{"formula": "Mg4SeTe3", "sg": "Amm2, no. 38", "xc": "DFT-r2SCAN", "bulk modulus [GPa]": 40}
{"formula": "matlockite-type BaFCl(100) surface", "sg": "P4/nmm, no. 129", "case": "slab thickness = 8.7 Å", "xc": "DFT-HSE06", "calculated Eg [eV]": 6.24}
{"formula": "SnGe4Te5", "sg": "Cm, no. 8", "xc": "DFT-PBEsol", "formation enthalpy [eV atom⁻¹]": -0.14}
{"formula": "tantalum nickel germanide TaNiGe", "sg": "Pnma, no. 62", "case": "(010) face, slab thickness = 3.7 Å", "xc": "DFT-PBEsol", "γ_surf [J/m2]": 2.19}
{"formula": "In3Ga5Se5S3", "sg": "P3m1, no. 156", "case": "selenium-site arsenic (As_Se) (site 5 of 5), sublattice concentration 1/15", "xc": "r2SCAN+D3(BJ)", "ΔE_sub [eV]": 2.07}
{"formula": "barium scandium ruthenium oxide Ba2ScRuO6", "sg": "Fm-3m, no. 225", "xc": "DFT-r2SCAN", "remark": "not the ground state", "largest single-site spin moment (m_max) [μ_B]": 1.742, "experiment": "ordered moment 2.04 μB (for Ru, 3 K, neutron powder diffraction)"}
{"formula": "In2SbTe", "sg": "P4/mmm, no. 123", "xc": "MS-B86bl", "remark": "doubtful: it includes the strain energy of another functional's geometry", "formation enthalpy [eV atom⁻¹]": -0.15}
{"formula": "sodium platinum oxide NaPt3O4", "sg": "Pm-3n, no. 223", "case": "platinum-site manganese (Mn_Pt), sublattice concentration 1/12", "xc": "DFT-PBEsol", "electronic density of states near the Fermi level (within about 0.4 eV) [states/eV per atom]": 0.213, "spin polarisation of the electronic states near the Fermi level [%]": 15.74, "net spin magnetization integrated over the cell [μ_B]": 3.524, "largest single-site spin moment (m_max) [μ_B]": 2.990}
{"formula": "NiCu5Al6 intermetallic", "sg": "Cmmm, no. 65", "case": "(010) face, slab thickness = 12.3 Å", "xc": "DFT-r2SCAN", "calculated Eg [eV]": 0.00}
{"formula": "CaMg2S3", "sg": "P-3m1", "xc": "PET-MAD-S 1.6 (machine-learned potential)", "Voigt–Reuss–Hill shear modulus [GPa]": 48.68, "E_Hill [GPa]": 119.5, "stiffness matrix element C11 [GPa]": 134.8, "stiffness matrix element C12 [GPa]": 42.95, "stiffness matrix element C13 [GPa]": 40.62, "stiffness matrix element C33 [GPa]": 139.6}
{"formula": "Fe2Ni7 intermetallic", "sg": "P-31m, no. 162", "xc": "EAM (force field)", "remark": "without LO-TO splitting", "highest optical phonon frequency at Γ [cm^-1]": 389}
{"formula": "potassium thallium gold telluride KTlAu2Te2", "sg": "P-3m1, no. 164", "case": "(11-20) face, slab thickness = 9.3 Å", "xc": "DFT-PBEsol", "calculated Eg [eV]": 1.23}
{"formula": "BaCd2 intermetallic", "sg": "Imma, no. 74", "case": "(110) face, slab thickness = 8.8 Å", "xc": "DFT-PBEsol", "γ_surf [J/m2]": 0.67}
{"formula": "scandium iridium indium oxide Sc2IrInO8", "sg": "Cmmm, no. 65", "xc": "DFT-r2SCAN", "cell parameter a [Å]": 6.635, "unit cell dimension b [Å]": 6.752, "lattice parameter c [Å]": 6.464}
{"formula": "CaAu3Al7", "sg": "R-3c", "xc": "DFT-r2SCAN", "cell parameter a [Å]": 8.051, "lattice parameter c [Å]": 21.23}
{"formula": "yttrium indium oxide Y3InO", "sg": "P63/mmc, no. 194", "case": "neutral vacancy on the indium sublattice (V_In), supercell of 30 atoms", "xc": "TM", "electronic density of states near the Fermi level (within about 0.4 eV) [states/eV per atom]": 0.980}
{"formula": "Zr4PtZn intermetallic", "sg": "C2/m, no. 12", "case": "(100) face, slab thickness = 5.4 Å", "xc": "DFT-PBEsol", "workfunction [eV]": 3.76}
{"formula": "Ba3Au3Ag2 intermetallic", "sg": "Cmcm, no. 63", "case": "(110) face, slab thickness = 8.8 Å", "xc": "HSE03", "workfunction [eV]": 2.40}
{"formula": "tantalum niobium carbide Ta2Nb2C3", "case": "(11-20)-oriented slab, approximately 8 Å thick, indexed in the ordered unit cell, with V on the outermost Ta sites", "xc": "DFT-r2SCAN", "electronic density of states near the Fermi level (within about 0.2 eV) [states/eV per atom]": 0.466, "spin polarisation of the electronic states near the Fermi level [%]": 4.18, "largest single-site spin moment (m_max) [μ_B]": 1.189}
{"formula": "indium gallium arsenide InGaAs2", "sg": "Pmm2, no. 25", "case": "neutral indium-on-arsenic antisite (In_As) (next to 4 Ga), 24-atom host supercell, chemical potentials taken from the elemental phases", "xc": "AM05", "remark": "doubtful: it includes the strain energy of another functional's geometry", "formation energy [eV]": 2.07}
{"formula": "scandium vanadium boride ScV2B6", "sg": "P6/mmm, no. 191", "case": "vanadium-site manganese (Mn_V), sublattice concentration 1/12", "xc": "DFT-r2SCAN", "remark": "doubtful", "spin polarisation of the electronic states near the Fermi level [%]": 1.62, "net spin magnetization integrated over the cell [μ_B]": 4.584, "largest single-site spin moment (m_max) [μ_B]": 3.271}
{"formula": "Ga3Al4P4As3", "sg": "R3m, no. 160", "xc": "B3LYP", "calculated widest gap in the density of states around EF [eV]": 2.464, "calculated HOMO-LUMO gap [eV]": 2.464}
{"formula": "palladium aluminum germanide Pd7AlGe2", "sg": "I4/mmm, no. 139", "xc": "r2SCAN+D3(BJ)-ATM", "electronic density of states near the Fermi level (within about 0.2 eV) [states/eV per atom]": 0.281}
{"formula": "W2MoSe4Te2", "sg": "Cm, no. 8", "xc": "PET-OMAD-S+D3(BJ) (machine-learned potential)", "volume per atom [Å3/atom]": 20.1}
{"formula": "ζ′-Au5Sn", "case": "tin-site beryllium (Be_Sn), sublattice concentration 1/4", "xc": "BEEF-vdW", "electronic density of states near the Fermi level (within about 0.4 eV) [states/eV per atom]": 0.276}
{"formula": "palladium bismuth oxide Pd6BiO8", "sg": "Fm-3m, no. 225", "case": "neutral vacancy on the palladium sublattice (V_Pd), supercell of 30 atoms", "xc": "DFT-PBEsol", "electronic density of states near the Fermi level (within about 0.4 eV) [states/eV per atom]": 0.252}
{"formula": "chromium phosphide CrP2", "sg": "C2/m, no. 12", "case": "(100) face, slab thickness = 7.1 Å", "xc": "MS1", "remark": "doubtful: it includes the strain energy of another functional's geometry", "γ_surf [J/m2]": 1.54}
{"formula": "TiNbCN", "sg": "P-6m2, no. 187", "xc": "DFT-HSE06", "electronic density of states near the Fermi level (within about 0.4 eV) [states/eV per atom]": 0.392}
{"formula": "vanadium tungsten boride VW2B2", "sg": "P4/mbm, no. 127", "case": "boron-site carbon (C_B), sublattice concentration 1/12", "xc": "DFT-PBEsol", "electronic density of states near the Fermi level (within about 0.4 eV) [states/eV per atom]": 0.471}
{"formula": "cesium yttrium mercury selenide CsYHgSe3", "sg": "Cmcm, no. 63", "case": "(110) face, slab thickness = 12.2 Å", "xc": "DFT-HSE06", "average distance from each atom to its closest neighbor [Å]": 2.809, "film thickness (nucleus to nucleus) [Å]": 12.05, "smallest interatomic separation [Å]": 2.465}
{"formula": "YLu2Au5 intermetallic", "sg": "Amm2, no. 38", "xc": "DFT-PBEsol", "transverse sound velocity vt of the polycrystalline aggregate [km/s]": 1.663, "Debye temperature (elastic) [K]": 202.1}
{"formula": "CaRu2CP", "sg": "Cmcm", "xc": "DFT-r2SCAN", "volume per atom [Å3/atom]": 14.7}